TaNb2Co8Al (R3m), +1% strain applied along the [0001] axis | GGA-PBEsol | unit-cell edge length a: 4.653 Å | cell length c: 23.09 Å | theoretical density: 9.955 g/cc | avg. NN distance rNN: 2.446 Å | shortest center-to-vertex distance in the Al coordination polyhedron: 2.718 Å | maximum distance from Al to its first-shell neighbors: 2.854 Å
fergusonite LuTaO4 (C2/c) | HSE | unit-cell edge length a: 6.922 Å | unit cell dimension b: 10.87 Å | cell length c: 5.029 Å | theoretical density: 9.723 g/cc | avg. NN distance rNN: 1.955 Å | β (conventional cell): 130.7 deg [expt.: LuTaO4 (phase not stated): density 9.75 g/cm³]
PbAl2ZrO6 (R32) | r²SCAN | unit-cell edge length a: 5.296 Å | cell length c: 12.93 Å | theoretical density: 7.114 g/cc | avg. NN distance rNN: 1.973 Å
ordered Ge0.8Si0.2C (Cm), +1.5% strain applied along the [010] axis | r²SCAN | unit-cell edge length a: 16.96 Å | unit cell dimension b: 3.194 Å | cell length c: 4.574 Å | theoretical density: 5.268 g/cc | avg. NN distance rNN: 1.847 Å | shortest center-to-vertex distance in the Ge coordination polyhedron: 1.976 Å
ordered K0.5Na0.5TaO3 (Amm2) | GGA-PBEsol | unit-cell edge length a: 7.937 Å | unit cell dimension b: 5.614 Å | cell length c: 5.614 Å | theoretical density: 6.903 g/cc | avg. NN distance rNN: 2.140 Å | shortest center-to-vertex distance in the K coordination polyhedron: 2.803 Å
Pb4ZnTe5 (C2/m) | HSE | unit-cell edge length a: 14.97 Å | unit cell dimension b: 4.552 Å | cell length c: 11.15 Å | theoretical density: 7.788 g/cc | avg. NN distance rNN: 3.000 Å | β (conventional cell): 120.7 deg
NpAsS (P4/nmm), biaxial ε∥ = +1%, (001) plane | GGA-PBEsol | unit-cell edge length a: 3.835 Å | cell length c: 7.903 Å | theoretical density: 9.829 g/cc | avg. NN distance rNN: 2.722 Å | shortest center-to-vertex distance in the S coordination polyhedron: 2.728 Å | maximum distance from S to its first-shell neighbors: 2.761 Å [expt.: unstrained NpAsS (ZrSiS type, P4/nmm): a = 3.883, c = 8.344 Å]
InGa5Te3Se3 (Cm), biaxial ε∥ = +0.5%, (001) plane | r2SCAN+D3(BJ) | unit-cell edge length a: 17.23 Å | unit cell dimension b: 3.989 Å | cell length c: 10.42 Å | theoretical density: 5.192 g/cc | avg. NN distance rNN: 2.513 Å | shortest center-to-vertex distance in the Te coordination polyhedron: 2.633 Å
Ta5WMn4 (P4/mmm), at 12 GPa | r²SCAN | unit-cell edge length a: 3.036 Å | cell length c: 15.28 Å | theoretical density: 15.42 g/cc | avg. NN distance rNN: 2.625 Å | shortest center-to-vertex distance in the Mn coordination polyhedron: 2.613 Å | maximum distance from Mn to its first-shell neighbors: 2.620 Å
WPd2NiGe2 (P-4m2), P = 3 GPa | r²SCAN | unit-cell edge length a: 3.614 Å | cell length c: 6.733 Å | theoretical density: 11.34 g/cc | avg. NN distance rNN: 2.476 Å | shortest center-to-vertex distance in the Ni coordination polyhedron: 2.535 Å | maximum distance from Ni to its first-shell neighbors: 2.556 Å
TiMoS2Te2 (P-6m2) | r2SCAN+rVV10 | unit-cell edge length a: 3.384 Å | cell length c: 13.37 Å | theoretical density: 5.800 g/cc | avg. NN distance rNN: 2.595 Å
SnMg2F6 (P-62m), -1% uniaxial strain along [0001] | GGA-PBEsol | unit-cell edge length a: 5.114 Å | cell length c: 5.353 Å | theoretical density: 3.853 g/cc | avg. NN distance rNN: 2.052 Å | shortest center-to-vertex distance in the Sn coordination polyhedron: 2.436 Å | maximum distance from Sn to its first-shell neighbors: 2.436 Å
HfTiAu2 (C2/m), +2.4% uniaxial strain along [100] | r²SCAN | unit-cell edge length a: 9.590 Å | unit cell dimension b: 6.184 Å | cell length c: 6.866 Å | theoretical density: 14.08 g/cc | avg. NN distance rNN: 2.851 Å | shortest center-to-vertex distance in the Hf coordination polyhedron: 2.868 Å
C2I4O2Pt2 (C2/c), biaxial ε∥ = -1.5%, (001) plane | r2SCAN+D3(BJ) | unit-cell edge length a: 10.51 Å | unit cell dimension b: 8.836 Å | cell length c: 13.19 Å | theoretical density: 5.549 g/cc | avg. NN distance rNN: 1.879 Å | shortest center-to-vertex distance in the Pt coordination polyhedron: 1.845 Å
Mg7In (P-6m2) | r²SCAN | unit-cell edge length a: 6.332 Å | cell length c: 5.145 Å | theoretical density: 2.648 g/cc | avg. NN distance rNN: 3.150 Å
Ti3Pt2NiSi3 (P3m1) | r²SCAN | unit-cell edge length a: 4.079 Å | cell length c: 10.00 Å | theoretical density: 7.798 g/cc | avg. NN distance rNN: 2.459 Å
Hf2ZrSe4Te2 (P-3m1), biaxial ε∥ = +1.5%, (0001) plane | r2SCAN+D3(BJ) | unit-cell edge length a: 3.887 Å | cell length c: 19.04 Å | theoretical density: 6.794 g/cc | avg. NN distance rNN: 2.731 Å | shortest center-to-vertex distance in the Se coordination polyhedron: 2.667 Å | maximum distance from Se to its first-shell neighbors: 2.712 Å
Ti2Si2O7 (C2/m), +2.25% strain applied along the [010] axis | GGA-PBEsol | unit-cell edge length a: 6.309 Å | unit cell dimension b: 8.256 Å | cell length c: 4.749 Å | theoretical density: 3.623 g/cc | avg. NN distance rNN: 1.702 Å | shortest center-to-vertex distance in the Ti coordination polyhedron: 2.025 Å
CuAu-type CuInS2 | HSE | unit-cell edge length a: 3.944 Å | cell length c: 5.517 Å | theoretical density: 4.693 g/cc | avg. NN distance rNN: 2.374 Å | shortest center-to-vertex distance in the S coordination polyhedron: 2.340 Å | maximum distance from S to its first-shell neighbors: 2.477 Å [expt.: a = 3.932, c = 5.498 Å (single crystal, single-crystal X-ray diffraction); CuInS2 (roquesite, I-42d): density 4.78 g/cm³ (calculated from cell, X-ray cell)]
K2SnSeTe (P21/m) | r²SCAN | unit-cell edge length a: 9.205 Å | unit cell dimension b: 4.481 Å | cell length c: 9.789 Å | theoretical density: 3.398 g/cc | avg. NN distance rNN: 2.943 Å | β (conventional cell): 102.4 deg
Sn2Sb2Te3S2 (Cm) | r²SCAN | unit-cell edge length a: 13.70 Å | unit cell dimension b: 6.011 Å | cell length c: 9.626 Å | theoretical density: 5.381 g/cc | avg. NN distance rNN: 2.754 Å | β (conventional cell): 133.8 deg
C18H8B2N4O4 (P-1), P = 3 GPa | r2SCAN+D3(BJ) | unit-cell edge length a: 5.440 Å | unit cell dimension b: 5.666 Å | cell length c: 12.09 Å | theoretical density: 1.773 g/cc | avg. NN distance rNN: 1.193 Å | shortest center-to-vertex distance in the H coordination polyhedron: 1.074 Å [expt.: C18H8B2N4O4 (P-1): a = 5.962, b = 6.024, c = 12.686 Å (single crystal, 173 K, single-crystal X-ray diffraction, on the paper's own axes)]
C22H12N2O2S (P-1), P = 2 GPa | rVV10 | unit-cell edge length a: 6.761 Å | unit cell dimension b: 10.24 Å | cell length c: 10.40 Å | theoretical density: 1.746 g/cc | avg. NN distance rNN: 1.205 Å | shortest center-to-vertex distance in the O coordination polyhedron: 1.455 Å [expt.: C22H12N2O2S (P-1): a = 7.175, b = 10.612, c = 10.682 Å (173.1 K, X-ray diffraction, on the paper's own axes)]
Hf2FeIr3 (Cmmm), +1.5% strain applied along the [001] axis | GGA-PBEsol | unit-cell edge length a: 3.993 Å | unit cell dimension b: 12.22 Å | cell length c: 3.782 Å | theoretical density: 17.81 g/cc | avg. NN distance rNN: 2.703 Å | shortest center-to-vertex distance in the Ir coordination polyhedron: 2.667 Å